Calculated properties

compound; space group; system; method; remark; cell volume per atom [A^3/atom]; measured
HfPt; P21/m; -; PBEsol; doubtful: it relaxed to a cell whose proportions differ from the given one's by over 8%; 18; HfPt (Pm-3m): volume 16.85 Å³/atom (diffraction)
PbSi6C7; I-4m2; -; PET-OMAD-S (machine-learned potential); -; 11; -
ordered Mg0.5Cd0.5Te; R3m, rhombohedral; -; BEEF-vdW; -; 36; -
ordered MgSe0.5Te0.5; R3m, rhombohedral; -; PBEsol; -; 30; -
ordered Ba0.5Sr0.5Al2S2Se2; C222, orthorhombic; under 6 GPa; PBEsol+D3; -; 22; -
Al3BN4; P-43m, cubic; -; SevenNet-0 (machine-learned potential); -; 9; -
HfPtSe6Zr; P3m1, trigonal; -; LDA; -; 22; -
MgSnTe2; R-3m, rhombohedral; under 2 GPa; PET-OMAD-S (machine-learned potential); -; 27; -
alpha-gallium oxide; R-3c, rhombohedral; +1.5% uniaxial strain parallel to [1-100]; GFN1-xTB (tight binding); -; 10; unstrained Ga2O3 (C2/m): volume 10.44 Å³/atom (273 K, diffraction)
CaSn2Y; Amm2, orthorhombic; -; TPSS; -; 28; -
ordered Rb0.5Na0.5MgP; P4mm, tetragonal; -; optB88-vdW; -; 25; -
AlCaLa2O; P4/mmm, tetragonal; -; SCAN+rVV10; -; 24; -
As2Au3Cu3; Fmmm, orthorhombic; -; r2SCAN+D3(BJ); -; 26; -
Cs2F4Sr; I4/mmm, tetragonal; +1% isotropic strain within the (001) plane; PBEsol+D3(BJ); -; 22; -
AlB2N2P; P3m1, trigonal; -; LDA; -; 10; -
Ga3LaSc2; P4/mmm, tetragonal; +0.8% isotropic strain within the (001) plane; r²SCAN; -; 21; -
Al4As2BiN; I-4, tetragonal; -; LDA; -; 20; -
IrRu5; P-62m, hexagonal; -; r2SCAN+SOC; -; 14; -
zinc-blende MgSe; F-43m; -1.2% biaxial strain in the (001) plane; WC; -; 27; -
H2NNa; Cm, monoclinic; -; r²SCAN; -; 9; H2NNa (Fddd): volume 11.79 Å³/atom (diffraction)
AlSiP; P3m1; -1.5% biaxial strain in the (0001) plane; PBEsol; -; 20; -
F6GaNaSr; P312, trigonal; -; MS-PBEl; -; 15; -
F2LaS2Sb; Pmn21, orthorhombic; +1.5% isotropic strain within the (001) plane; PBEsol; -; 19; -
O8PbSnSrTi2; Cm, monoclinic; -; HSE06; -; 14; -
Ca5SrTe6; C2/m, monoclinic; -; HSE06; -; 33; -
NaLa2TaS6; R3; -; r²SCAN; -; 25; -
AlCu2Si2; P-3m1, trigonal; -; optB86b-vdW; -; 15; -
tiemannite (mercury selenide); -; -; Stillinger-Weber (force field); -; 28; volume 27.98 Å³/atom (diffraction)
RbBaHgSb; F-43m; -; LDA; -; 34; -
L21 AlCo2Ta; -; -2.25% uniaxial strain parallel to [110]; PBEsol; -; 13; -
Ir2Mg3; P-3m1; -; r²SCAN; -; 18; -
AuPtSrZn; R3m, rhombohedral; -; MACE-MPA-0 (machine-learned potential); -; 23; -